{"compound": "CuAu-I-type MnPt", "system": "+3% biaxial strain in the (100) plane", "method": "PBEsol+DMFT", "computed band gap [eV]": 0.00, "observed": "unstrained MnPt (P4/mmm): band gap 0 eV (metallic, no gap)"}
{"compound": "HfMn2Hg3", "space_group": "P4/mmm", "method": "DFT-PBEsol", "density of states within about 0.4 eV of the Fermi level [states/eV per atom]": 0.703, "highest zone-centre vibration of the computed cell [cm⁻¹]": 186.8, "largest spin moment on one atom [μB]": 3.784}
{"compound": "tetragonal Ga₂Mn₂Sm", "space_group": "I4/mmm", "method": "PBEsol+DMFT", "remark": "not the ground state", "largest lasting moment of a d shell in the paramagnet [μB]": 2.947, "largest instantaneous moment of a d shell [μB]": 3.273}
{"compound": "Sr2FeAsO6", "space_group": "I4/m", "system": "spins ferromagnetic", "method": "evGW@r²SCAN", "median energy of the optical transitions [eV]": 12.10}
{"compound": "tetragonal WHfO₄", "space_group": "I-4m2", "method": "vdW-DF3-opt1", "density of states within about 0.2 eV of the Fermi level [states/eV per atom]": 0.440}
{"compound": "tetragonal Ni₄Mo", "space_group": "I4/m", "method": "DFT-r2SCAN", "bulk modulus [GPa]": 249}
{"compound": "CdI2-type SiS₂", "method": "HSE06+D3(BJ)", "remark": "doubtful: it includes the strain energy of another functional's geometry", "energy of formation [eV per atom]": -0.81, "observed": "SiS2 (Ibam): formation enthalpy -250 kJ/mol, or -0.88 eV/atom (298 K, thermochemical tables)"}
{"compound": "rhombohedral TiLa₂MgO₆", "space_group": "R-3", "method": "DFT-PBEsol", "volume [Å³ per atom]": 12.0, "observed": "TiLa2MgO6 (P21/c): volume 12.10 Å³/atom (diffraction)"}